Compound  Symmetry  Case  Functional  Remark  Theoretical energy gap [eV]  expt.
AlMn$_3$Cr$_2$  P4/mmm  at p = 10 GPa  rSCAN  -  0.00  -
BaMg4Sn2Si  P4/mmm  on the lattice of BaMg4Ge2Si  r2SCAN  -  0.00  -
Ru5Ge  P2/m  -  PBEsol  -  0.00  -
B$_4$PAsSb$_2$  Pmm2  -  LDA  -  0.26  -
K$_2$RbCsI$_4$  P2/m  at p = 1 GPa  HSE06  -  5.01  -
KIF  I4/mmm  -  DD-RSH-CAM  -  3.94  -
C54 NbSi2  Fddd  -  HISS  -  0.00  NbSi2 (phase not stated): band gap 0 eV (metallic, no gap)
In$_2$YKI$_6$  R3  -  HSE06  -  3.35  -
NiPt$_4$  C2/m  -  PBEsol+DMFT  -  0.00  -
Cs$_2$Te  Pnma  -  RS-DDH  -  3.33  band gap 3.3 eV
InBiPb$_2$S$_5$  Cmc2$_1$  -  CAM-B3LYP  -  5.03  -
In$_6$As$_5$Sb  Pmm2  -  B3PW91  doubtful  0.37  -
ZrPtPb  F-43m  -  LDA  -  0.83  -
MoZr$_3$  P4/nmm  -  HSE06  -  0.00  -
hR24-WB$_3$  -  -  HISS+SOC  -  0.00  -
TiCdLiNaO$_4$  I-4  ε$_{biax}$ = +3% in the (001) plane  HSE06  -  4.41  -
GaMg$_2$Si  Amm2  uniaxial strain ∥ [100]: -1.5%  r2SCAN+SOC  -  0.00  -
K2HSCl  P21/m  -  PBEsol  -  3.49  -
CrVO4-type VInO$_4$  -  -  HSE06  -  4.71  -
Ru$_2$Sc$_3$Zn  P4/mmm  -  PBEsol  -  0.00  -
AlCo$_2$Ge$_2$  P-3m1  ε$_{biax}$ = -1% in the (0001) plane  HSEsol+SOC  -  0.00  -
In$_3$B$_3$As$_2$Sb$_4$  P3m1  -  HSE06  -  0.00  -
CO2  Pa-3  at 2 GPa  LDA  -  6.96  -
Hg$_4$TeS$_3$  P-43m  -  PBEsol  -  0.00  -
Ni3In  P63/mmc  +1.5% biaxial strain in the (11-20) plane  vdW-DF  -  0.00  unstrained Ni3In (P63/mmc): band gap 0 eV (a metal, no gap)
Sr$_2$SbBr  P4/mmm  -  HSE06  -  0.65  -
Cu$_2$Te$_2$S  C2/m  ε$_{biax}$ = -3% in the (001) plane  PBEsol  -  0.00  -
GaAgRhMg  F-43m  -  BEEF-vdW  -  0.00  -
CdSrSSe  R3m  -  TM  -  1.95  -
Cu$_7$P  Fm-3m  -  BLYP  -  0.00  -
IrRuNb  P6$_3$/mmc  -  HSE06  -  0.00  -
Bi$_2$BaS$_3$O$_3$  Cm  -  GW (G₀W₀@HSE06)  -  1.74  -